Computed values

## Hg2Cd4SeTe5 (Cm, monoclinic)
r²SCAN results
atomic volume: 34 Å³/atom

## BiPd2Te (P-6m2, hexagonal)
r2SCAN+D3(BJ)-ATM+SOC results
density of states within about 0.2 eV of the Fermi energy: 0.508 states/eV per atom
average vF: 5.566 10⁵ m/s

## Zn4CoTi5 (P4/mmm, tetragonal)
PET-OMat-S (machine-learned potential) results
remark: without LO-TO splitting
top zone-centre optical mode: 258 cm⁻¹

## Lu6WO12 (R-3)
PBE0-1/3 results
theoretical minimum direct band gap: 5.850 eV

## Mg3HgSTe3 (R3m, rhombohedral)
PBEsol results
hole eff. mass (directional harmonic avg.): 0.177 m₀

## Sn6SSe3Te2 (P3m1, trigonal)
r²SCAN results
theoretical minimum direct band gap: 0.272 eV

## Pb4SnSe3Te2 (I4mm)
r²SCAN results
ΔHf: -0.5 eV/atom

## SnAg7 (Fmmm, orthorhombic)
PET-OMAD-S (machine-learned potential) results
ΔHf: 0.0 eV/atom

## Pb2Si5C5Sn2 (R3m, rhombohedral)
r²SCAN results
density of states within about 0.4 eV of the Fermi energy: 0.212 states/eV per atom

## V6MoFe (Cmmm)
MACE-MPA-0 (machine-learned potential) results
K0: 217 GPa

## NiPd2Fe (P2/m, monoclinic), at 4 GPa
MN15-L results
density of states within about 0.2 eV of the Fermi energy: 0.763 states/eV per atom
average vF: 3.746 10⁵ m/s
spin polarisation near the Fermi level: -67.97 %
largest local magnetic moment (spin contribution): 3.418 μ_B

## Ni7Rh3 (C2/m, monoclinic), -1% biaxial strain in the (100) plane
PBEsol results
a: 13.01 Å
unit-cell edge length b: 3.542 Å
cell parameter along the c axis: 5.009 Å
ρ: 10.56 g/cm3
average nearest-neighbor distance ⟨dNN⟩: 2.489 Å
d_min(Rh–first shell): 2.468 Å

## AlCsTe2 (Immm, orthorhombic), at 8 GPa
PBEsol results
theoretical minimum direct band gap: 1.335 eV

## Ti3SeTe5 (P3m1, trigonal), +3% shear strain between [1-100] and [11-20]
LDA results
density of states within about 0.2 eV of the Fermi energy: 0.485 states/eV per atom

## GaZnCo2Pt2Hf2 (P-4m2, tetragonal), +0.75% uniaxial strain along [110]
PBEsol+DMFT results
maximum PM-phase persistent d-shell moment: 0.918 μ_B
instantaneous d-shell moment (maximum over sites): 1.563 μ_B
effective mass enhancement: 2.817

## La2Mn2CGa2 (C2/m, monoclinic)
AM05 results
density of states within about 0.2 eV of the Fermi energy: 0.877 states/eV per atom
spin polarisation near the Fermi level: -42.96 %
largest local magnetic moment (spin contribution): 1.624 μ_B

## wurtzite-stannite Cu2CdGeS4 (Pmn21), +0.8% uniaxial strain along [001]
sX-LDA results
theoretical minimum direct band gap: 1.796 eV
expt.: unstrained Cu2CdGeS4 (orthorhombic, Pmn21): band gap 2.05 eV

## Co3Ir (Pm-3m, cubic), on the lattice of IrPd3
rMS-RPBEl results
remark: doubtful
density of states within about 0.2 eV of the Fermi energy: 1.024 states/eV per atom

## PbCdSeTe (P4/nmm, tetragonal)
r²SCAN results
strong-absorption onset (α = 10 μm⁻¹): 1.550 eV
n(193 nm): 1.298
extinction coefficient at 193 nm: 1.644

## AlB2-type HfB2 (P6/mmm, hexagonal), +3% uniaxial strain along [0001]
WC results
density of states within about 0.2 eV of the Fermi energy: 0.100 states/eV per atom

## In5N2As2Sb (R3m, rhombohedral), +2% uniaxial strain along [0001]
HSE06 results
theoretical energy gap: 0.0 eV

## TaMoCo4Al2 (P4/mmm), -1.5% biaxial strain in the (001) plane
PBEsol results
a: 4.068 Å
cell parameter along the c axis: 6.010 Å
ρ: 9.461 g/cm3
average nearest-neighbor distance ⟨dNN⟩: 2.523 Å
d_min(Mo–first shell): 2.517 Å
longest center-to-vertex distance in the Mo coordination polyhedron: 2.517 Å

## TiMg8Si3Se16 (Pm, monoclinic)
r²SCAN results
ΔHf: -1.1 eV/atom

## C14H4S12 (P-1, triclinic), at 4 GPa
rVV10 results
atomic volume: 13 Å³/atom
expt.: C14H4S12 (P-1) at ambient pressure: volume 15.67 Å³/atom (292 K, diffraction)

## Ti2Ca3O7 (Imm2, orthorhombic)
HSE06 results
theoretical minimum direct band gap: 4.353 eV
expt.: Ti2Ca3O7 (Cmc21): band gap 3.94 eV (single crystal, 300 K, optical absorption)

## PbPdHf (Pnma, orthorhombic), on the lattice of HfCuPb
BLYP results
density of states within about 0.4 eV of the Fermi energy: 0.595 states/eV per atom

## Hg2CdMgSe4 (R3m, rhombohedral), R3m order with 30% unlike pairs
HSE06 results
E − E(R3m order, 20% unlike pairs): 0.277 meV/atom

## GaNb3N (Cmcm, orthorhombic)
r2SCAN+SOC results
atomic volume: 15 Å³/atom

## Al2CdO4 (P2_1/m, monoclinic), -2% biaxial strain in the (001) plane
PBEsol results
hole eff. mass (directional harmonic avg.): 0.904 m₀
strain-induced change in total energy: 12.37 meV/atom
average of the two in-plane principal stresses (tension taken as positive): -7.910 GPa

## Al4Co5 (I4/mmm)
MACE-MPA-0 (machine-learned potential) results
atomic volume: 12 Å³/atom

## Co2Ca2O5 (P4/mmm, tetragonal)
PBEsol+DMFT results
remark: not the ground state
maximum PM-phase persistent d-shell moment: 1.981 μ_B
instantaneous d-shell moment (maximum over sites): 2.323 μ_B
effective mass enhancement: 5.028

## Pt5CrP (P4/mmm, tetragonal), spins alternating (001) planes
r²SCAN results
atomic volume: 15 Å³/atom